Task: estimate the rVV10 result for a nanosheet of GeSb2Se2Te2 (-1.5% uniaxial strain along a shortest lattice vector) (remark: doubtful).
Answer: electron affinity 5.55 eV

Task: estimate the PBE0 result for Tl4PbTe3 (space group I4/mcm, tetragonal).
Answer: computed band gap 1.07 eV
Experiment gives it a band gap of 0.19 eV (tetragonal, single crystal, ellipsometry / UV-vis diffuse reflectance).

Task: estimate the PBEsol result for Na2Zn2O3 (space group P21/c, monoclinic) (-3.6% biaxial strain in the (100) plane).
Answer: mean electron mass 0.24 electron masses

Q: What does LDA give for ordered InAs0.5Sb0.5 (space group P-4m2, tetragonal)?
A: The energy of formation is -0.13 eV per atom.

Q: What does PBEsol give for ordered W0.5Mo0.5Zn6 (space group R-3m, rhombohedral) (-3% biaxial strain in the (0001) plane)?
A: The largest spin moment on one atom is 0.000 μB.

Q: What does MACE-MPA-0 (machine-learned potential) give for LaLuTaNbO8 (space group P2)?
A: The volume is 13.2 Å³ per atom.

Q: What does PET-MAD-S 1.6 (machine-learned potential) give for ordered Mg0.5Zn0.5O (space group R3m, rhombohedral) (-1% biaxial strain in the (10-10) plane)?
A: The volume is 11.7 Å³ per atom.

Q: What does HSE06@PBE give for MgCd3O4 (space group Pm)?
A: The computed smallest direct gap is 1.617 eV.

Q: What does PBEsol give for Pt4Ni2Ge3 (space group Amm2, orthorhombic) (+1% uniaxial strain along [001], other dimensions held)?
A: The energy relative to the unstrained cell is 1.130 meV/atom and the uniaxial stress, positive in tension is 2.598 GPa.

Q: What does PBEsol give for BaSb2 (space group Cmmm, orthorhombic)?
A: The density of states within about 0.2 eV of the Fermi level is 0.499 states/eV per atom, the mean Fermi velocity is 5.170 10⁵ m/s and the energy relative to the P21/m structure is 112.0 meV/atom.

Task: estimate the GW (G₀W₀@PBE) result for Ca2AsCl (space group P3m1) (-1.5% biaxial strain in the (0001) plane).
Answer: computed smallest direct gap 2.473 eV

Task: estimate the EAM (force field) result for Ta2W (space group Fmmm, orthorhombic) (+0.75% uniaxial strain along [100]).
Answer: energy relative to the unstrained cell 0.553 meV/atom and uniaxial stress, positive in tension 1.377 GPa

Q: What does MACE-MPA-0 (machine-learned potential) give for CdMgGa4O8 (space group F-43m, cubic)?
A: The longitudinal speed of sound in a polycrystal is 6.467 km/s, the transverse speed of sound in a polycrystal is 3.307 km/s and the elastic Debye temperature is 490.9 K.

Q: What does PBE give for L12 ScGa3 (space group Pm-3m, cubic)?
A: The lowest optical phonon at the zone centre (negative if imaginary) is 128.6 cm⁻¹.

Task: estimate the PBEsol result for ScVAs2 (space group R-3m, rhombohedral) (+0.8% biaxial strain in the (0001) plane).
Answer: volume 17.9 Å³ per atom

Task: estimate the PET-OMat-S (machine-learned potential) result for AuCdGa4 (space group Pmn21, orthorhombic) (remark: without LO-TO splitting).
Answer: top optical phonon 172 cm⁻¹